DFT results

We ran DFT (LDA) on tetragonal ordered InP₀.₅As₀.₅ (P-4m2, No. 115) (+1.6% biaxial strain in the (110) plane) and found that its lowest zone-centre optic mode frequency (negative when imaginary) is 57.38 1/cm.

We ran DFT-PBEsol on fluorite SrCl2 (Fm-3m) (on the lattice of BaCl2) and found that its computed smallest direct gap is 5.000 eV. Experimentally, unstrained SrCl2 (Fm-3m) has a band gap of 7.5 eV (Cl K and L2).

We ran DFT-PBEsol on cubic Sr₄Bi₃ (I-43d, No. 220) and found that its atomic volume is 36.1 Å³ per atom. Measurements on it find a volume of 36.81 Å³/atom (diffraction).

We ran PBEsol+D3 on tellurium-I and found that its atomic volume is 31.7 Å³ per atom. As measured, it has a volume of 33.77 Å³/atom (diffraction).